DFT results

r²SCAN+rVV10 predicts that the CoIrSi₂(001) surface (P2₁) (13.9 Å thick film) has an electron work function of 4.71 eV.
PBE predicts that the ZrGeSi(001) surface (C2/c) (6.8 Å thick film) has an electron work function of 3.57 eV.
PBE gives the BiCa₂(100) surface (I4/mmm) (12.1 Å thick film) an electron work function of 3.03 eV.
PBE gives the Ag₂SrSi₂(100) surface (I4/mmm) (6.6 Å thick film) an electron work function of 3.81 eV.
LDA predicts that the (010) surface of PdNiSi2 (P21/m) (10.2 Å film) has an electron work function of 5.02 eV.
LDA gives a sheet of GeSSe (P3m1) (1 layer) (remark: doubtful) an electron work function of 6.05 eV.
PBE predicts that the B1 zirconium(IV) carbide(001) surface (11.8 Å thick film) has an electron work function of 4.08 eV. In experiments on ZrC (Fm-3m), the work function is 3.9 eV.
r2SCAN gives the NbTaN₂(010) surface (Pmm2) (13.2 Å thick film) an electron work function of 4.37 eV.
WC gives a 2D sheet of zirconium(IV) telluride (P3̄m1) (1L nanosheet) an electron work function of 4.95 eV.
RPBE gives the CuIr₂(101) surface (I4/mcm) (7.1 Å thick film) an electron work function of 4.54 eV.
r2SCAN gives the PtMg₂Li(110) surface (Fm3̄m) (4.5 Å thick film) an electron work function of 3.57 eV.
LDA gives a slab cut parallel to the (111) plane of aluminium (thickness ~12 Å, Sb replacing the outermost Al atoms) an electron work function of 4.47 eV.
r²SCAN+SOC gives the Ti₃WC₄(112̄0) surface (R3̄m) (7.7 Å thick film) an electron work function of 4.04 eV.
r2SCAN gives the CsCl-type PdMn(110) surface (13.0 Å thick film) (remark: not the ground state) an electron work function of 4.48 eV.
PBE gives the delta′-niobium(III) nitride(101̄0) surface (P6₃/mmc) (5.2 Å thick film) an electron work function of 3.55 eV. As measured, NbN (phase not stated) has a work function of 3.92 eV.
PBEsol gives the CrB-type zirconium monosilicide(110) surface (14.0 Å thick film) an electron work function of 2.79 eV.
PBEsol predicts that the tungsten mononitride(101̄0) surface (P6₃mc) (5.0 Å thick film) has an electron work function of 5.01 eV. In the lab, WN (phase not stated) shows a work function of 5 eV (capacitor top electrode material).
PBE gives the (10-10) surface of Nb2AlC MAX phase (P63/mmc) (10.8 Å film) an electron work function of 4.02 eV.
r2SCAN gives the B2 CdGd(110) surface (21.0 Å thick film) an electron work function of 3.50 eV.
LDA predicts that the Pt2Mo-type Ni₂V(010) surface (Immm) (8.9 Å thick film) has an electron work function of 4.37 eV.
r²SCAN+rVV10 gives the InHg₂AgY₄(112̄0) surface (R3̄m) (7.8 Å thick film) an electron work function of 3.78 eV.
r²SCAN+rVV10 predicts that a 2D sheet of 3R-tantalum(IV) selenide (2L) has an electron work function of 5.58 eV. Experiment gives TaSe2 (P63/mmc) a work function of 5.5 eV (film, 4 layers, in-situ ultraviolet photoemission).
PBE+D3(BJ) gives a 2D sheet of WTaSe₄ (C2/m) (3L) an electron work function of 5.34 eV.
r2SCAN predicts that a slab cut parallel to the (100) plane of NbTiO₄ (thickness ≈ 10 Å, indexed as {110} in the underlying tetragonal cell, Se substituted for the outermost O) (remark: doubtful) has an electron work function of 5.17 eV.
MS2 gives the (100) surface of OsRuAl4 (C2/m) (16.7 Å film) an electron work function of 3.06 eV.
PBEsol gives the TiAsTe(100) surface (Immm) (7.1 Å thick film) an electron work function of 4.62 eV.
LDA predicts that a sheet of TiSnSe4 (C2/m) (2 layers) has an electron work function of 5.96 eV.
optB88-vdW gives a 2D sheet of SnTaS₄ (P2/m) (3L) an electron work function of 5.93 eV.
RPBE predicts that the (001) surface of rock-salt NbC (Fm-3m) (9.0 Å film) has an electron work function of 3.44 eV. Experiment gives NbC (Fm-3m) a work function of 3.8 eV.
LDA predicts that the orthorhombic TiYO₃(001) surface (7.8 Å thick film) has an electron work function of 3.28 eV.
PBE gives the h-Al₂Ti(010) surface (12.2 Å thick film) an electron work function of 4.24 eV.
LDA gives a (001) film of In (about 11 Å thick, with Al for the outermost In) (remark: doubtful) an electron work function of 4.46 eV.